DFT results

Compound & Symmetry & Case & Method & Calculated band gap E$_{g}$ [eV] & observed \\
\hline
(001)-oriented Ni$_{5}$Cu$_{6}$ surface & C2/m & 10.7 Å thin film & PBEsol & 0.00 & - \\
(010)-oriented Ga$_{6}$P$_{5}$Sb surface & Cm & 11.7 Å thin film & HISS & 1.33 & - \\
(100)-oriented RbBi$_{2}$Br$_{7}$ surface & P$\bar{1}$ & 14.7 Å thin film & PBEsol & 2.37 & - \\
(100)-oriented Eu$_{2}$CN$_{2}$Cl$_{2}$ surface & C2/m & 9.4 Å thin film & HSE06 & 1.87 & - \\
Ba$_{2}$Sr$_{2}$RhAu & P$\bar{4}$m2 & - & HSE06 & 0.00 & - \\
Ga-III & I4/mmm & (110) surface, 9.9 Å film & HSE06 & 0.00 & bulk Ga (Cmce): band gap 0 eV (a metal, no gap) \\
SrCaPt$_{2}$Al$_{6}$ & Amm2 & - & HSE06 & 0.00 & - \\
(100)-oriented Zr$_{2}$Zn$_{3}$ surface & Fdd2 & 4.6 Å thin film & HSE06 & 0.00 & - \\
Co$_{3}$PtPd$_{2}$ & C2/m & - & HSE06 & 0.00 & - \\
(10$\bar{1}$0)-oriented CsC$_{8}$ surface & P6/mmm & 12.9 Å thin film & rSCAN & 0.00 & bulk CsC8 (phase not stated): band gap 0 eV (a metal, no gap) \\
(010)-oriented Cs$_{6}$AlSb$_{3}$ surface & P2$_{1}$/m & 6.4 Å thin film & r2SCAN & 0.47 & - \\
(110)-oriented Ta$_{3}$Mo$_{3}$C$_{4}$ surface & P4mm & 4.4 Å thin film & HSE06 & 0.00 & - \\
(101)-oriented Nb$_{5}$Cr$_{4}$Al surface & P4/mmm & 12.2 Å thin film & r2SCAN & 0.00 & - \\
Zr$_{2}$TaSnSe$_{8}$ & Pm & - & HSE06+D3(BJ) & 0.00 & - \\
TaMo$_{2}$CN$_{2}$ & P$\bar{6}$m2 & - & HSE06 & 0.00 & - \\
(101)-oriented Tl$_{2}$MnCl$_{2}$Br$_{4}$ surface & I4/mmm & 5.7 Å thin film & PBEsol & 0.98 & - \\